| compound | space group | system | method | V/N [Å³/atom] | expt. |
|---|---|---|---|---|---|
| TaSiC2 | P63mc | - | AM05 | 12.2 | - |
| AgRbS | P4/nmm | - | RPBE | 28.6 | - |
| niccolite (NiAs) | - | under an applied pressure of 10 GPa | r²SCAN+rVV10 | 13.2 | NiAs (P63/mmc) at ambient pressure: volume = 14.07 Å³/atom (diffraction) |
| TiNbB4 | P6/mmm | - | DFT (r2SCAN) | 8.9 | - |